Calculated properties

* gamma-Co₂SiO₄, +0.8% (110) biaxial strain: rigid-ion Morse (force field) average volume per atom 10 Å^3/atom; vs experiment: unstrained Co2SiO4 (Pnma): volume = 10.51 Å³/atom (2 K, diffraction)